Simulation summary

Task: estimate the DFT (r2SCAN) result for the La-Ni-Ga compound LaNi$_{2}$Ga$_{2}$ (#139).
Answer: net spin moment 0.00 Bohr magnetons per atom

Q: What does DFT (PBE) give for CrHfB$_{2}$O$_{6}$ (#2)?
A: The enthalpy of formation is -2.47 eV atom⁻¹.

Task: estimate the HSEsol result for barium copper scandium sulfide (BaCuScS$_{3}$) (#11).
Answer: calculated minimum vertical gap between the valence and conduction bands 1.40 eV, volumetric mass density 4.39 g/cc and energy relative to the most stable decomposition products 28 meV/atom
Experimentally, BaCuScS3 (Cmcm) has a band gap of 2.06 eV (powder, diffuse reflection spectroscopy).

Q: What does DFT (r2SCAN) give for calcium palladium gold arsenide (CaPd$_{2}$AuAs) (#129)?
A: The net spin moment is 0.00 Bohr magnetons per atom.

Task: estimate the DFT (PBE) result for the Ta-Pt compound TaPt$_{3}$ (#221).
Answer: net spin moment 0.00 Bohr magnetons per atom

Task: estimate the DFT (r2SCAN) result for lutetium hafnium niobium oxide (LuHfNbO$_{6}$) (#2).
Answer: volumetric mass density 8.60 g/cc and cohesive energy of the solid 7.30 eV atom⁻¹

Task: estimate the r2SCAN+U result for beryllium cobalt manganese oxide (Be$_{2}$CoMnO$_{4}$) (#7).
Answer: enthalpy of formation -2.28 eV atom⁻¹

Task: estimate the r2SCAN+U result for inverse spinel Mn$_{2}$NiO$_{4}$ (#74).
Answer: enthalpy of formation -1.79 eV atom⁻¹

Task: estimate the DFT (r2SCAN) result for Ce2NpO6 (P-3m1).
Answer: enthalpy of formation -3.71 eV atom⁻¹

Task: estimate the DFT (r2SCAN) result for HfWCo (Imma).
Answer: largest atomic magnetic moment 1.20 μ_B, net magnetization 0.00 T, magnitude of the spin polarisation P at the Fermi energy 0.0 % and energy of the lowest non-ferromagnetic order relative to the ferromagnetic state -15 meV per magnetic atom

Q: What does DFT (PBE) give for the Er-Yb-Mg compound Er$_{2}$Yb$_{2}$Mg$_{3}$ (#139) (remark: 4f moments left out)?
A: The net spin moment is 0.00 Bohr magnetons per atom.

Task: estimate the DFT (PBE) result for the Ta-W-Ni compound Ta$_{2}$W$_{2}$Ni (#139).
Answer: volumetric mass density 16.41 g/cc, energy relative to the most stable decomposition products 130 meV/atom, cohesive energy of the solid 7.61 eV atom⁻¹ and DOS at E$_{F}$ 1.21 per eV per atom

Task: estimate the DFT (r2SCAN) result for chromium fluoride (Cr$_{2}$F$_{7}$) (#74).
Answer: largest atomic magnetic moment 2.36 μ_B, net magnetization 0.00 T and energy of the lowest non-ferromagnetic order relative to the ferromagnetic state -21 meV per magnetic atom

Task: estimate the DFT (r2SCAN) result for BeLiPO$_{4}$ (#82).
Answer: calculated electronic band gap 7.43 eV

Task: estimate the DFT (r2SCAN) result for Ba2CrRuO6 (P-3m1).
Answer: calculated electronic band gap 0.72 eV

Task: estimate the r2SCAN+U+rVV10 result for Cs3NiCl5 (I4/mcm).
Answer: enthalpy of formation -1.82 eV atom⁻¹

Q: What does DFT (PBE) give for TlFeSe$_{2}$O$_{6}$ (#146)?
A: The net spin moment is 0.00 Bohr magnetons per atom.

Q: What does DFT (r2SCAN) give for Sr2(HSO4)2(SO4) (C2/c)?
A: The ion-clamped dielectric constant (r²SCAN) is 2.45.

Task: estimate the DFT (r2SCAN) result for the Y-Zr-Sn compound YZrSn (#62).
Answer: largest atomic magnetic moment 0.72 μ_B, net magnetization 0.24 T, magnitude of the spin polarisation P at the Fermi energy 10 % and energy of the lowest non-ferromagnetic order relative to the ferromagnetic state 32 meV per magnetic atom

Task: estimate the DFT (r2SCAN) result for the Cs-In-Sn compound Cs$_{3}$InSn$_{4}$ (#36).
Answer: net spin moment 0.00 Bohr magnetons per atom

Task: estimate the hybrid DFT (HSE06) result for rubidium copper gold bromide (Rb$_{2}$CuAuBr$_{6}$) (#12).
Answer: net spin moment 0.00 Bohr magnetons per atom

Q: What does r2SCAN+rVV10 give for Ba2Sr(PO4)2 (R-3m)?
A: The enthalpy of formation is -3.21 eV atom⁻¹.

Q: What does DFT (r2SCAN) give for Tl$_{4}$GeS$_{4}$ (#9)?
A: The volumetric mass density is 6.55 g/cc, the energy relative to the most stable decomposition products is -26 meV/atom and the cohesive energy of the solid is 3.18 eV atom⁻¹.
Experimentally, Tl4GeS4 (monoclinic) has a density of 6.84 g/cm³ (X-ray density).

Task: estimate the r2SCAN+U result for MoClF$_{2}$ (#136).
Answer: net spin moment 0.00 Bohr magnetons per atom

Q: What does DFT (r2SCAN) give for manganese cobalt iridium germanide (MnCoIrGe) (#131)?
A: The volumetric mass density is 12.09 g/cc, the energy relative to the most stable decomposition products is 39 meV/atom, the cohesive energy of the solid is 5.05 eV atom⁻¹ and the DOS at E$_{F}$ is 0.22 per eV per atom.

Task: estimate the r2SCAN+rVV10 result for V$_{2}$CdO$_{5}$Cl$_{2}$ (#11).
Answer: volumetric mass density 3.62 g/cc, energy relative to the most stable decomposition products 41 meV/atom and cohesive energy of the solid 4.94 eV atom⁻¹

Q: What does DFT (PBE) give for cesium tin chloride (CsSnCl$_{3}$) (#164)?
A: The net spin moment is 0.00 Bohr magnetons per atom.

Task: estimate the DFT (r2SCAN) result for Re$_{2}$O$_{9}$P$_{2}$F (#5).
Answer: bulk modulus B 81 GPa

Task: estimate the DFT (r2SCAN) result for AlScCO (#186).
Answer: modulus of rigidity (G) 128 GPa and Young's modulus E 312 GPa

Q: What does DD-RSH-CAM with spin-orbit coupling give for Cs2KBiBr6 (I4/m)?
A: The calculated lowest direct band-to-band transition energy minus band gap in DD-RSH-CAM is 0.00 eV.

Q: What does DFT (r2SCAN) give for tungsten rhenium boride (W$_{2}$Re$_{3}$B$_{2}$) (#15)?
A: The bulk modulus B is 365 GPa.

Q: What does DD-r2SCANH with spin-orbit coupling give for lithium gold carbide (Li$_{3}$AuC$_{4}$) (#155)?
A: The calculated electronic band gap is 4.15 eV.